Computed values

compound & symmetry & case & experiment & method & remark & result \\
\hline
NaCoF4 & Cmmm & -1% biaxial strain in the (001) plane & - & GGA-PBEsol & - & lattice constant a 6.822 Å; lattice constant b 7.057 Å; lattice constant c 3.144 Å; density 3.465 g/cm³; mean distance to the nearest neighbour 1.953 Å; shortest distance from F to its first shell of neighbours 1.822 Å \\
PtHfTe4 & P2/m, No. 10 & - & - & PBE+D3(BJ) & without LO-TO splitting & highest zone-center phonon frequency 170 cm⁻¹ \\
ZnHg2MgSe4 & Pmm2, No. 25 & - & - & GGA-PBEsol & - & lattice constant a 4.205 Å; lattice constant b 4.216 Å; lattice constant c 11.97 Å; density 6.310 g/cm³; mean distance to the nearest neighbour 2.561 Å \\
cubic double perovskite Pb2ScSbO6 & - & - & - & GGA-PBEsol & - & formation energy -1.95 eV per atom \\
SnSiC2 & R3m, No. 160 & biaxially strained by +2.4% in the (0001) plane & - & GGA-PBEsol & - & volume 13.6 Å³ per atom \\
wurtzite GaAs & P63mc & -0.75% biaxial strain in the (0001) plane & - & PET-OMAD-S (machine-learned potential) & - & energy relative to the unstrained cell 1.217 meV/atom; mean in-plane stress, positive in tension -1.160 GPa \\
Al3Ag & Cmmm, No. 65 & [010] axis strained uniaxially by +0.8% & - & EAM (force field) & - & volume 16.7 Å³ per atom \\
Mo4SSe7 & Cm, No. 8 & at p = 4 GPa & - & PBE+D3(BJ) & - & hole mass (harmonic mean over directions) 0.785 m_e \\
Pt4NiAl3 & P3m1 & - & - & MACE-MPA-0 (machine-learned potential) & - & volume 14.6 Å³ per atom \\
NiPtCo2 & Pmmm, No. 47 & - & - & PET-OMat-S (machine-learned potential) & - & lowest optical phonon at the zone centre (negative if imaginary) 112.9 cm⁻¹ \\
As3Sb & Pm & at 1 GPa & - & PET-OMAD-S+D3(BJ) (machine-learned potential) & - & lowest optical phonon at the zone centre (negative if imaginary) 75.35 cm⁻¹ \\
MgZnO2 & I-42d & - & MgZnO2 (alloy, P63mc): band gap 4.5 eV (film) & GW (G0W0@PBE) & - & calculated smallest direct gap 3.833 eV \\
CoNiGeSi & Pm & - & - & PET-OMat-S (machine-learned potential) & - & formation energy -0.36 eV per atom \\
tetragonal LLTO (Ti2LaLiO6) & - & - & - & r²SCAN & - & formation energy -3.33 eV per atom \\
Cd4Ni2O7 & Cmce & - & - & r²SCAN & - & largest spin moment on one atom 0.950 μB \\
Mg3ZnSe4 & P-43m & - & - & r²SCAN & - & mean electron effective mass 0.20 electron masses \\
Ni2Pt3Co5 & P4/mmm, No. 123 & - & - & EAM (force field) & without LO-TO splitting & highest zone-center phonon frequency 299 cm⁻¹ \\
δ-V2O5 & C2/c & - & V2O5 (Pmmn): band gap 2.23 eV & PBEsol+U & - & calculated band gap 1.37 eV \\
ZrSi4C5 & P3m1, No. 156 & - & - & GFN1-xTB (tight binding) & - & mean electron effective mass 3.73 electron masses \\
SnPbGe2Se4 & Pm & +1.5% biaxial strain in the (001) plane & - & HSE03 & - & calculated band gap 0.98 eV \\
Ga4N2PAs & P3m1 & +1.5% uniaxial strain along [0001] & - & PW91 & - & density of states within about 0.2 eV of the Fermi level 0.081 states/eV per atom \\
GaAgSeTe & I212121, No. 24 & - & - & GGA-PBEsol & - & shear modulus (Hill average) 17.68 GPa; Young's modulus (Hill average) 47.74 GPa \\
Ga4P3As & Amm2, No. 38 & at p = 1.5 GPa & - & r²SCAN & - & volume 20.5 Å³ per atom \\
cubic strontium nickel tungstate & - & biaxially strained by -2.4% in the (111) plane & - & DFT-LDA & - & net magnetic moment 0.20 μB per atom \\